In experiments on Ge3N4 (phase not stated), the formation enthalpy is -15.7 kcal/mol (298 K). At the DFT-r2SCAN level, beta-Ge3N4 (P63/m) shows an energy of formation of -0.16 eV per atom.
At the DFT (LDA) level, HfZrAs2Br2 (P2/m) (remark: doubtful: it includes the strain energy of another functional's geometry) shows an energy of formation of -1.01 eV per atom.
At the DFT-r2SCAN level, HfZrNb2O8 (Pm) (remark: doubtful: it includes the strain energy of another functional's geometry) shows an energy of formation of -3.14 eV per atom.
According to DFT-PBE, Ge3Si3N8 (Cc) (remark: doubtful) has an energy of formation of -0.49 eV per atom.
At the SCAN level, InAlSb2 (R3m) (remark: doubtful: it includes the strain energy of another functional's geometry) shows an energy of formation of -0.17 eV per atom.
According to PBEsol+D3, CaCdSn2O6 (R3) has an energy of formation of -2.00 eV per atom.
According to optB88-vdW, ScAlN2 (R-3m) (remark: doubtful: it includes the strain energy of another functional's geometry) has an energy of formation of -1.78 eV per atom.
At the DFT-PBEsol level, HfZrAl6 (Cmcm) (remark: doubtful: it relaxed to a cell whose proportions differ from the given one's by over 8%) shows an energy of formation of -0.46 eV per atom.
According to AM05, TiPdSi2 (Pmc21) (remark: doubtful: it includes the strain energy of another functional's geometry) has an energy of formation of -0.57 eV per atom.
According to DFT-PBEsol, ZnCdIn4Se8 (C2) has an energy of formation of -0.54 eV per atom.
At the DFT-r2SCAN level, Bi4Se3SI4 (Pm) shows an energy of formation of -0.56 eV per atom.
According to PET-OMAD-S (machine-learned potential), Sc2GaN3 (P-3m1) has an energy of formation of -1.44 eV per atom.
According to PET-OMat-S (machine-learned potential), a 2D sheet of SnGeSe4 (P2/m) (1 monolayer) (remark: doubtful: it includes the strain energy of another functional's geometry) has an energy of formation of -0.21 eV per atom.
According to rev-vdW-DF2, a 2D sheet of Hf2ZrSSe5 (Cm) (1 monolayer) has an energy of formation of -1.35 eV per atom.
At the optB86b-vdW level, AgTaO3 (R-3c) (remark: doubtful: it includes the strain energy of another functional's geometry) shows an energy of formation of -2.18 eV per atom.
At the PET-MAD-S 1.6 (machine-learned potential) level, a 2D sheet of CdGeI4 (Pm) (1 monolayer) (remark: doubtful: it includes the strain energy of another functional's geometry) shows an energy of formation of -0.65 eV per atom.
At the DFT-r2SCAN level, Nb2MoSi6 (C222) shows an energy of formation of -0.49 eV per atom.
According to MACE-MPA-0 (machine-learned potential), InGaAlSb3 (Imm2) has an energy of formation of -0.14 eV per atom.
At the DFT-PBE level, Ag2CuSn (Pmn21) shows an energy of formation of 0.04 eV per atom.
According to DFT-PBE, CoNiSi2 (Pmc21) (remark: doubtful: it includes the strain energy of another functional's geometry) has an energy of formation of -0.50 eV per atom.
As measured, KTaO3 (perovskite, Pm-3m) has a formation enthalpy of -1408 kJ/mol (powder, calorimetry). According to DFT-PBE, KTaO3 (R-3) has an energy of formation of -2.65 eV per atom.
According to PW91, RuIr3Si8 (Cmmm) (remark: doubtful: it includes the strain energy of another functional's geometry) has an energy of formation of -0.39 eV per atom.
At the DFT-PBEsol level, SnSiO4 (C2221) shows an energy of formation of -2.11 eV per atom.
According to SCAN, Ti2Cu12AlNi (Fmm2) (remark: doubtful: it includes the strain energy of another functional's geometry) has an energy of formation of -0.08 eV per atom.